Lattice constant c, by material and method

### VMnAs (P4/nmm)
| source | value | notes |
|---|---|---|
| PBEsol | 6.357 Å | calculated |
| r²SCAN | 6.537 Å | calculated |
| experiment | 6.483 Å | diffraction |

### Th3Si2 (P4/mbm)
| source | value | notes |
|---|---|---|
| PBE | 4.16 Å | calculated |
| PBEsol | 4.115 Å | calculated |
| LDA | 4.095 Å | calculated |
| PBE0 | 4.131 Å | calculated |
| HSE06 | 4.145 Å | calculated |
| experiment | 4.152 Å | x-ray diffraction |
| experiment | 4.154 Å | tetragonal |
| experiment | 4.166 Å | tetragonal |

### Mo5B2Si (I4/mcm)
| source | value | notes |
|---|---|---|
| r²SCAN | 11.1 Å | calculated |
| PBEsol | 11.02 Å | calculated |
| experiment | 11.067 Å | - |

### D022 NbPd3 (I4/mmm)
| source | value | notes |
|---|---|---|
| r²SCAN | 8.027 Å | calculated |
| PBE | 8.068 Å | calculated |
| PBEsol | 7.962 Å | calculated |
| experiment | 7.96 Å | diffraction |
| experiment | 7.913 Å | D022 |

### D019 Ti3Al
| source | value | notes |
|---|---|---|
| PBEsol | 4.604 Å | calculated |
| r²SCAN | 4.63 Å | calculated |
| PBE | 4.652 Å | calculated |
| experiment | 4.63 Å | DO19 |
| experiment | 4.64 Å | DO19 |
| experiment | 4.647 Å | α2 (D0_19) |
| experiment | 4.629 Å | α2, D0_19 |

### hcp Tc
| source | value | notes |
|---|---|---|
| PBE0 | 4.342 Å | calculated |
| PBEsol | 4.355 Å | calculated |
| r²SCAN | 4.38 Å | calculated |
| HSE06 | 4.347 Å | calculated |
| LDA | 4.331 Å | calculated |
| experiment | 4.399 Å | hcp, 293 K |

### LaBSiO5 (P31)
| source | value | notes |
|---|---|---|
| r²SCAN | 6.801 Å | calculated |
| HSE06 | 6.784 Å | calculated |
| experiment | 6.717 Å | - |
| experiment | 6.758 Å | diffraction |

### Mo3C2 (P63/mmc)
| source | value | notes |
|---|---|---|
| r²SCAN | 14.69 Å | calculated |
| experiment | 14.55 Å | η (hexagonal), annealed at 2000 C, 40 at.% total C, X-ray diffraction |
| experiment | 14.64 Å | hP10 |
| experiment | 14.7 Å | η (hexagonal), quenched from melt, 40 at.% total C, X-ray diffraction |